Computed values

Task: estimate the r2SCAN result for In$_2$PbZnCl$_6$ (R$\bar{3}$) (on the lattice of In2PbMnCl6).
Answer: direction-averaged hole mass m$_h$ (harmonic mean) 2.029 m_e

Q: What does PBEsol give for MnIrCoAl (P4/nmm)?
A: The a is 4.144 Å, the c is 5.818 Å, the density ρ is 11.07 g cm⁻³, the average nearest-neighbor distance is 2.521 Å, the shortest Al–neighbor distance in the first coordination shell is 2.537 Å and the distance from aluminum to the furthest atom in its first coordination sphere is 2.553 Å.

Q: What does MACE-MPA-0 (machine-learned potential) give for IrPd$_3$Ni (Cm)?
A: The volume is 14 Å³ per atom.

Task: estimate the r2SCAN+rVV10 result for C3H3BrN2O3 (P21/m) (remark: doubtful).
Answer: direction-averaged hole mass m$_h$ (harmonic mean) 2.682 m_e

Q: What does PBEsol give for Ti$_6$Ga$_2$C (Fm$\bar{3}$m)?
A: The volume is 15 Å³ per atom.

Q: What does MACE-MPA-0 (machine-learned potential) give for La$_2$Cu$_2$O$_5$ (Pbam)?
A: The volume is 13 Å³ per atom.
Measurements on it find a volume of 12.53 Å³/atom (diffraction).

Task: estimate the r2SCAN result for FeMo (P4/nmm) (remark: not the ground state).
Answer: calculated E$_g$ 0.0 eV

Task: estimate the HSE12s result for Na2OsCl6 (R-3) (-1% biaxial strain in the (0001) plane) (remark: doubtful).
Answer: calculated E$_g$ 1.8 eV

Q: What does SCAN give for ZrTa$_3$Si$_2$ (Fmm2) (remark: doubtful: it includes the strain energy of another functional's geometry)?
A: The ΔE$_f$ is -0.6 eV per atom.

Q: What does r2SCAN+rVV10 give for NbPt$_2$Se$_4$Te$_2$ (Cm) (-1% uniaxial strain along [010])?
A: The volume is 24 Å³ per atom.

Q: What does PBEsol give for Zr4FeCu3 (Pmmm)?
A: The magnetization M is 0.0 μB/atom.

Task: estimate the vdW-DF-C09 result for CSe$_2$ (P$\bar{3}$m1) (remark: doubtful: it includes the strain energy of another functional's geometry).
Answer: relative energy E$_{rel}$ (reference: R$\bar{3}$c structure) 463.0 meV atom⁻¹

Q: What does SevenNet-0 (machine-learned potential) give for BaMnO2 (P3121) (remark: without LO-TO splitting)?
A: The highest phonon wavenumber at q = 0 (without LO–TO splitting) is 561 cm-1.

Task: estimate the WC result for LiCoN (Pmn2$_1$).
Answer: average DOS within approximately ±0.2 eV of the Fermi level 0.497 states/eV per atom

Q: What does r2SCAN-L give for Zr$_3$Se (Cmcm) (+4.5% uniaxial strain along [010])?
A: The average DOS within approximately ±0.2 eV of the Fermi level is 0.769 states/eV per atom.

Task: estimate the rVV10 result for C8H8OS2 (P-1) (+0.5% biaxial strain in the (001) plane).
Answer: volume 10 Å³ per atom
In experiments on unstrained C8H8OS2 (P-1), the volume is 10.56 Å³/atom (123 K, diffraction).

Task: estimate the HSE06 result for Cu4O3 (I41/amd) (-0.8% biaxial strain in the (110) plane).
Answer: magnetization M 0.3 μB/atom

Task: estimate the r2SCAN result for MoIrCo$_6$ (P4/mmm) (remark: doubtful).
Answer: ΔE$_f$ 0.1 eV per atom

Q: What does MACE-MPA-0 (machine-learned potential) give for ZrCrSb (Pnma)?
A: The Hill shear modulus is 32.28 GPa, the E$_{VRH}$ is 88.18 GPa, the ν$_{VRH}$ is 0.366, the polycrystalline longitudinal sound velocity is 4.529 km/s, the polycrystalline transverse sound velocity is 2.084 km/s and the θ$_D$ from elastic constants is 258.7 K.

Q: What does DD-r2SCANH give for BaIn$_2$O$_4$ (R$\bar{3}$m) (on the lattice of BaBi2O4)?
A: The calculated direct band gap is 2.596 eV.
In experiments on unstrained BaIn2O4 (monoclinic, P21/c), the band gap is 2.8 eV (powder, diffuse reflectance).

Q: What does N12 give for Zn$_2$CrO$_4$ (C2/c) (on the lattice of Zn2WO4)?
A: The maximum local spin moment is 1.699 μ_B.

Q: What does PET-MAD-S 1.6+D3(BJ) (machine-learned potential) give for CaSbS$_2$F (P4/nmm) (remark: without LO-TO splitting)?
A: The highest phonon wavenumber at q = 0 (without LO–TO splitting) is 414 cm-1.

Q: What does rigid-ion Morse (force field) give for MgAl$_2$O$_4$ (Cmcm) (+3.6% biaxial strain in the (001) plane)?
A: The energy relative to the unstrained structure is 28.96 meV atom⁻¹ and the mean in-plane stress σ$_∥$ (positive = tensile) is 14.22 GPa.

Task: estimate the r2SCAN result for CaAu$_5$Pb$_2$ (Immm).
Answer: ΔE$_f$ -0.3 eV per atom

Q: What does DD-r2SCANH give for BaBe$_2$NiB$_2$O$_6$F$_2$ (P$\bar{3}$)?
A: The magnetization M is 0.1 μB/atom.

Task: estimate the r2SCAN+rVV10 result for Ni4In (Imma).
Answer: volume 12 Å³ per atom

Task: estimate the PBEsol result for Au$_2$Pd$_2$SnBi (Cmcm) (on the lattice of Au2Cu2SnBi).
Answer: average DOS within approximately ±0.4 eV of the Fermi level 0.448 states/eV per atom

Task: estimate the r2SCAN+D3(BJ) result for C$_{10}$H$_{10}$Cl$_2$CdN$_6$O$_2$ (P$\bar{1}$) (at 3 GPa).
Answer: a 3.551 Å, lattice parameter b 6.140 Å, c 13.99 Å, density ρ 2.426 g cm⁻³, average nearest-neighbor distance 1.268 Å and shortest Cd–neighbor distance in the first coordination shell 2.369 Å

Q: What does MACE-MPA-0 (machine-learned potential) give for LiLuPtGe (F$\bar{4}$3m)?
A: The ΔE$_f$ is -0.9 eV per atom.

Task: estimate the rev-vdW-DF2 result for SOI2 (P21/c) (at 1 GPa).
Answer: volume 28 Å³ per atom

Q: What does B3LYP give for ZnPtF$_6$ (R$\bar{3}$) (on the lattice of NiPtF6)?
A: The calculated direct band gap is 4.640 eV.

Task: estimate the r2SCAN result for Cs$_3$O$_4$F (I4/mmm) (at 2 GPa).
Answer: calculated E$_g$ 0.0 eV